Calculated properties

Q: What does GGA-PBE give for In₂AlGaO₆ in R3̄ (pressurized to 15 GPa)?
A: The volume per atom is 10.0 Å3/atom.

Q: What does LDA give for MoOF₂ in P4/mmm (pressurized to 3 GPa)?
A: The N(E) within ~0.2 eV of EF is 0.677 states/eV per atom and the average band velocity magnitude at EF is 4.192 10⁵ m/s.

Q: What does SevenNet-0 (machine-learned potential) give for Pb₂FeNbO₆ in P4/mmm (-2% uniaxial strain parallel to [001]) (remark: not the ground state)?
A: The strain energy per atom is 2.896 meV per atom and the applied uniaxial stress (σ > 0 for tension) is -3.569 GPa.

Q: What does HSE06@PBE give for ordered Sn₀.₅Ge₀.₅O₂ in P2₁/c ((001) in-plane biaxial strain of +0.5%)?
A: The theoretical bandgap is 2.79 eV.

Task: estimate the PBE+D3(BJ) result for HfCl₄ (hafnium tetrachloride) in P2/c (+2% uniaxial strain parallel to [100]).
Answer: softest optical mode frequency at q = 0 (negative if unstable) 34.39 cm-1, direction-averaged optical dielectric constant 3.213 and zero-frequency electronic refractive index (directional average) 1.793

Q: What does vdW-DF-cx give for WMo3S8 in Imm2 (+0.8% biaxial strain in the (010) plane)?
A: The theoretical Eg (direct) is 1.399 eV.

Task: estimate the GGA-PBE result for TiV in Cmmm.
Answer: theoretical density 5.410 g/cm3, mean nearest-neighbour distance 2.698 Å, cell parameter a 3.119 Å, lattice parameter b 4.403 Å, unit-cell edge length c 4.416 Å and minimum nearest-neighbour distance for V 2.698 Å

Task: estimate the GGA-PBE result for Pb3SSe2 in P-3m1.
Answer: theoretical density 7.766 g/cm3, mean nearest-neighbour distance 3.057 Å, cell parameter a 4.340 Å, unit-cell edge length c 10.64 Å and mean Pb-site bond distance (CN = 6) 3.070 Å

Task: estimate the GGA-PBE result for a two-dimensional (2D) nanosheet of HfSSe.
Answer: VBM depth below vacuum 5.81 eV

Q: What does GGA-PBE give for CSi₃ in P4̄m2?
A: The incompressibility is 121 GPa.

Q: What does GGA-PBEsol give for periclase (magnesium oxide) (pressurized to 20 GPa)?
A: The static relative permittivity is 7.7.
When MgO (periclase, Fm-3m) at ambient pressure is measured, the static permittivity is 9.7 (at 1 MHz).

Q: What does PET-MAD-S 1.6 (machine-learned potential) give for Th5Sb3 in P63/mcm (at 2 GPa)?
A: The volume per atom is 29.5 Å3/atom.

Q: What does GGA-PBE give for B2 PdCu in Pm-3m?
A: The ΔHf is -0.12 eV atom⁻¹.
In the lab, PdCu (Pm-3m) shows a formation enthalpy of -25.3 kJ/mol.

Task: estimate the GGA-PBE result for SnSiO4 in P2 (+2% biaxial strain in the (001) plane).
Answer: maximum first-shell Si–neighbour separation r_max 1.653 Å and lattice strain perpendicular to the (001) planes -0.961 %

Task: estimate the HSE06 result for rocksalt thallium bromide in Fm3̄m (at the lattice parameters of TlCl).
Answer: theoretical Eg (direct) 2.398 eV
Measurements on unstrained TlBr (CsCl structure, Pm-3m) find a smallest direct gap of 3.02 eV (4.2 K, X6+ to X6-).

Task: estimate the GGA-PBEsol result for AuLi₂AsTe₄ in P4̄2m (under biaxial strain of -2.4% in the (110) plane, other dimensions fixed).
Answer: N(E) within ~0.2 eV of EF 0.351 states/eV per atom, strain energy per atom 7.144 meV per atom and mean in-plane normal stress in the tension-positive convention -1.633 GPa

Task: estimate the rSCAN result for TaP (tantalum phosphide) in P6̄m2.
Answer: N(E) within ~0.2 eV of EF 0.145 states/eV per atom

Task: estimate the vdW-DF result for Li2Mn3NbO8 in C2/m.
Answer: maximum site-projected spin moment 3.534 μ_B

Q: What does PET-OMat-S (machine-learned potential) give for Co3Pt2Pd2 in I4/mmm?
A: The softest optical mode frequency at q = 0 (negative if unstable) is 56.89 cm-1.

Q: What does rev-vdW-DF2 give for NbW₂Mo₃S₆Se₆ in P6̄2m (under uniaxial strain of +3% in the [0001] direction, other dimensions fixed)?
A: The mean nearest-neighbour distance is 2.483 Å, the shortest W nearest-neighbour distance is 2.427 Å and the maximum first-shell W–neighbour separation r_max is 2.427 Å.

Task: estimate the vdW-DF result for ordered Mg₀.₅Cd₀.₅Se in P3m1.
Answer: theoretical bandgap 1.36 eV

Task: estimate the GGA-PBEsol result for TiRu₂Cu in P4/mmm (at the lattice parameters of TiRu₂Al).
Answer: mean nearest-neighbour distance 2.605 Å and mean Cu-site bond distance (CN = 8) 2.600 Å

Q: What does revPBE+D3 give for w-aluminum nitride (-3% uniaxial strain parallel to [112̄0])?
A: The directional harmonic mean hole mass ⟨1/mh*⟩⁻¹ is 0.841 m0.

Q: What does GGA-PBE give for Nb₂V₂MnC₃ in P6₃/mmc?
A: The volume per atom is 12.0 Å3/atom.

Task: estimate the GGA-PBEsol result for ordered Ga₀.₅Al₀.₅As in P3m1.
Answer: softest optical mode frequency at q = 0 (negative if unstable) 52.09 cm-1

Q: What does EAM (force field) give for Pd₂AuAg in C2/m (pressurized to 15 GPa)?
A: The volume per atom is 14.6 Å3/atom.

Q: What does PBE+U give for CrMnV₂O₈ in C2/m?
A: The cell parameter a is 9.953 Å, the lattice parameter b is 8.902 Å, the unit-cell edge length c is 7.101 Å and the conventional-cell β is 107.6 degrees.

Q: What does rev-vdW-DF2 give for ordered GeS₀.₂₅Se₀.₇₅ in Pmc2₁ (-2% uniaxial strain parallel to [100])?
A: The electron effective mass m* is 0.24 m0.

Task: estimate the SevenNet-0 (machine-learned potential) result for CoPtFe₂ in Pmmm (remark: without LO-TO splitting).
Answer: highest Γ-point phonon frequency 278 cm-1

Q: What does PET-OMat-S (machine-learned potential) give for TaSi₅C₆ in P3m1?
A: The ΔHf is -0.13 eV atom⁻¹.

Task: estimate the GGA-PBE result for TaNbN in Cm (under uniaxial strain of +1.6% in the [100] direction, other dimensions fixed).
Answer: N(E) within ~0.2 eV of EF 0.383 states/eV per atom, strain energy per atom 4.441 meV per atom and applied uniaxial stress (σ > 0 for tension) 6.760 GPa

Task: estimate the PW91 result for LaH₂F in P6/mmm (remark: doubtful).
Answer: directional harmonic mean hole mass ⟨1/mh*⟩⁻¹ 0.388 m0